Ga6In2P7As (No. 160), Hg_Ga (site 6 of 6), substitution level 1/18 by HSE => substitution energy 2.18 eV
α-tin(II) oxide, C_O, substitution level 1/16 by HSE (remark: doubtful: the average over energy may be far from the value at the Fermi level itself, and can even change the other way) => average DOS within approximately ±0.4 eV of the Fermi level 0.073 states/eV per atom
Pt4LaGe12 (No. 204), C_i^{0}, periodic cell with 34 atoms by GGA-PBEsol => average DOS within approximately ±0.4 eV of the Fermi level 0.376 states/eV per atom
Pd2AgS3 (P-3m1) by r²SCAN => lattice parameter a 7.028 Å, c-axis length 5.168 Å
CaRbCsCl4, (100)-oriented film, ~8 Å thick by GGA-PBEsol => electron affinity 1.40 eV
MnCr3Pt12 (Im-3m) by LDA => formation enthalpy -0.20 eV/atom
In2Sn5 (Immm), (010) surface, 11.2 Å film by r²SCAN => work function φ 4.16 eV
Pd4As(1 0 1) slab (No. 114), 7.6 Å slab by HSE (remark: doubtful: it includes the strain energy of another functional's geometry) => surface energy 1.37 J/m²
In3Zr5 (No. 69) by r2SCAN+rVV10 => calculated band-gap energy 0.00 eV
ZnCoRuTa (No. 216), Pt_Ru, substitution level 1/8 by r2SCAN+rVV10 => substitution energy 0.06 eV
tungstia (No. 113), Sc_W, substitution level 1/8 by GGA-PBEsol => total spin moment ms of the cell 2.994 μ_B, maximum atom-resolved spin moment 0.645 μ_B
Sb2SSe2 (No. 160), 2D sheet, 2-layer slab by HSE03 => calculated smallest valence-to-conduction band gap at the same k-point 0.659 eV [expt.: Sb2SSe2 (alloy, Pnma): band gap = 1.25 eV (nanostructure, optical absorption)]
In3S4 (No. 2), Se_S (5-fold site), substitution level 1/20 by PET-OMat-S (machine-learned potential) => substitution energy 0.03 eV
Ga2PSb (No. 156) by GGA-PBEsol => cell volume per atom 24.2 Å³/atom
Mo2AlC (R3m), (11-20) surface, 6.0 Å film by r2SCAN+SOC => surface energy 2.60 J/m²
V8GaC4 (P-1), neutral C vacancy (site 1 of 2), 26-atom cell, from the pure elements by r²SCAN => ΔEf 2.52 eV